Computed values

Within crystal optics for second-harmonic generation (r2SCAN's bands, shifted to HSE06's gap), CdKRbSiS4 (I-4) (wavelength: 1064) is found to have a birefringence at 1064 nm of 0.075 and a shortest phase-matched harmonic of 507 nm. SnS (Pnma) was studied in an independent-particle absorption spectrum (r2SCAN, shifted to G0W0's gap), where its birefringence at 1064 nm equals 0.484, its refractive index at 1064 nm equals 4.11 and its calculated height of the onset of absorption above the band gap equals 0.24 eV. In the lab, SnS (Pnma) shows a refractive index of 3.6 (single crystal, doped, infrared reflectivity). Within crystal optics for second-harmonic generation (r2SCAN's bands, shifted to HSE06's gap), ordered Sr0.5Ca0.5SiN2 (I-4) (wavelength: 1064) is found to have a birefringence at 1064 nm of 0.048 and a shortest phase-matched harmonic of 517 nm. Within crystal optics for second-harmonic generation (r2SCAN's bands, shifted to HSE06's gap), RbBrO3 (R3m) (wavelength: 1064) is found to have a birefringence at 1064 nm of 0.116 and a shortest phase-matched harmonic of 238 nm. Within an independent-particle absorption spectrum (r2SCAN+rVV10, shifted to G0W0's gap), NaInTe2 (I4/mcm) (remark: on G0W0's gap) is found to have a birefringence at 1064 nm of 0.317 and a refractive index at 1064 nm of 2.86. Within crystal optics for second-harmonic generation (r2SCAN+rVV10's bands, shifted to HSE06's gap), CdLiPS4 (I-4) (wavelength: 1064) is found to have a birefringence at 1064 nm of 0.003. GaSb was studied in an independent-particle absorption spectrum (r2SCAN+rVV10, shifted to G0W0's gap), where its birefringence at 1064 nm equals 0.000, its refractive index at 1064 nm equals 3.97 and its calculated height of the onset of absorption above the band gap equals 0.06 eV. Experimentally, it has a refractive index of 3.8 (at 2200 nm). Within crystal optics for second-harmonic generation (r2SCAN+rVV10's bands, shifted to HSE06's gap), Ga2Zn3Si3N8 (P-4) (wavelength: 1064) is found to have a birefringence at 1064 nm of 0.019. BaNaSb (P-62m) was studied in an independent-particle absorption spectrum (r2SCAN+rVV10, shifted to G0W0's gap), where its birefringence at 1064 nm equals 0.039, its refractive index at 1064 nm equals 2.90 and its calculated height of the onset of absorption above the band gap equals 0.06 eV. Sr2H2(BH4)Br (R3m) (wavelength: 1064) was studied in crystal optics for second-harmonic generation (r2SCAN's bands, shifted to HSE06's gap), where its birefringence at 1064 nm equals 0.056 and its shortest phase-matched harmonic equals 401 nm. Within crystal optics for second-harmonic generation (PBE's bands, shifted to HSE06's gap), TiCaLi2O4 (I-42m) (wavelength: 1064) is found to have a birefringence at 1064 nm of 0.017 and a shortest phase-matched harmonic of 855 nm. ThAg2F6 (P-62m) (wavelength: 1064) was studied in crystal optics for second-harmonic generation (r2SCAN's bands, shifted to HSE06's gap), where its birefringence at 1064 nm equals 0.007 and its shortest phase-matched harmonic equals 891 nm.